First-principles data

calcium silicon nitride (CaSiN2) (I-42d, no. 122) by PET-OMAD-S (machine-learned potential) => mean atomic volume 11.9 Å^3/atom [measured: CaSiN2 (Pbca): volume = 12.11 Å³/atom (150 K, diffraction)]
BaSrPtGe (R3m, no. 160) by DFT (LDA) => mean atomic volume 32.7 Å^3/atom
Mg2Pd3Sb (P-3m1, no. 164), -2.4% (0001) biaxial strain by DFT (r2SCAN) => mean atomic volume 16.1 Å^3/atom
HfAgGa (Amm2, no. 38) by DFT-PBEsol => mean atomic volume 17.4 Å^3/atom
Ca4AuCu (I422, no. 97) by r2SCAN+SOC => mean atomic volume 28.9 Å^3/atom
SrAgO2 (P4/mmm, no. 123) by DFT (LDA) => mean atomic volume 14.1 Å^3/atom
CdZnSeTe (R3m, no. 160), +1.6% (10-10) biaxial strain by PET-OMAD-S (machine-learned potential) => mean atomic volume 28.5 Å^3/atom
hexagonal actinium(III) oxide, at a pressure of 8 GPa by PET-OMat-S (machine-learned potential) => mean atomic volume 17.2 Å^3/atom [measured: Ac2O3 (P-3m1) at ambient pressure: volume = 18.16 Å³/atom (diffraction)]
SrCu2SiSe4 (I-42m, no. 121) by BEEF-vdW => mean atomic volume 24.1 Å^3/atom
TiV3Mo2C3 (P3m1, no. 156) by MACE-MPA-0 (machine-learned potential) => mean atomic volume 11.8 Å^3/atom
TiW3 (Immm, no. 71) by DFT-PBEsol => mean atomic volume 15.6 Å^3/atom
AuGeTe4 (C2/m, no. 12), +1.2% (010) biaxial strain by hybrid DFT (HSE06) => mean atomic volume 27.4 Å^3/atom
Pb3CdTe4 (Pmmm), +2% biaxial strain in the (001) plane by PET-OMAD-S (machine-learned potential) => mean atomic volume 32.6 Å^3/atom
Ni2CuAl (P4/mmm, no. 123) by PET-OMAD-S (machine-learned potential) => mean atomic volume 11.2 Å^3/atom
Al3AsSb2 (I-4m2, no. 119) by TPSS => mean atomic volume 27.6 Å^3/atom
fluorite-type copper dialuminide by DFT-PBEsol => mean atomic volume 15.7 Å^3/atom [measured: CuAl2 (I4/mcm): volume = 14.96 Å³/atom (diffraction)]